Calculated properties

* alpha-GeSe, -2% (100) biaxial strain: HSE06@PBE theoretical energy band gap 0.67 eV; vs measured: unstrained GeSe (orthorhombic, Pnma): band gap = 1.14 eV (single crystal)
* hexagonal Al2SSe (P-6m2): HSE06 theoretical energy band gap 1.93 eV
* rhombohedral AlGe2V (R3m), under 5 GPa pressure: PBEsol theoretical energy band gap 0.00 eV
* tetragonal GeO4Si (I-4), +2.4% biaxial strain parallel to (110), zero out-of-plane strain: PBE0@PBE theoretical energy band gap 7.43 eV
* trigonal Bi3GeS7Sb (P3m1): HSE06 theoretical energy band gap 1.02 eV
* tetragonal GeSi3 (P-4m2), +3% (100) biaxial strain: GW (G0W0 from PBEsol) theoretical energy band gap 0.59 eV
* tetragonal GeO2Sn (P4/nmm): HSE06@PBE theoretical energy band gap 1.54 eV
* monoclinic Co3Ge2PtSi2 (Pm), uniaxially strained by +1% along [001]: PBEsol theoretical energy band gap 0.00 eV